First-principles data

When HfGeO4 (hafnium germanate) [No. 113] is calculated with SevenNet-0 (machine-learned potential), the volume is 11.2 Å³ per atom. Measurements on HfGeO4 (I41/a) find a volume of 10.34 Å³/atom (diffraction).

We ran DFT-PBEsol on YSc2InN4 [Cmme] and found that its volume is 12.3 Å³ per atom.

We ran DFT-PBE on Hf1 N2 Zr1 [No. 12] (uniaxial [010] strain of -2.4%) and found that its volume is 11.8 Å³ per atom.

When Ta2O5 (tantalum pentoxide) [No. 139] (at 10 gigapascals) is calculated with DFT (LDA), the volume is 17.2 Å³ per atom. In experiments on Ta2O5 (Pmmm) at ambient pressure, the volume is 12.73 Å³/atom (diffraction).

We ran DFT-PBEsol on Ge1 Si3 [No. 8] ((001) plane strained biaxially by -3%) and found that its volume is 19.8 Å³ per atom.

We ran DFT-r2SCAN on Hf3Si3N8 [P31c] and found that its volume is 13.3 Å³ per atom.

When S1 Se1 Sn4 Te2 [No. 6] is calculated with r2SCAN+rVV10, the volume is 29.4 Å³ per atom.

When Al2 Ga3 In1 N3 Sb3 [No. 157] is calculated with MACE-MPA-0 (machine-learned potential), the volume is 20.1 Å³ per atom.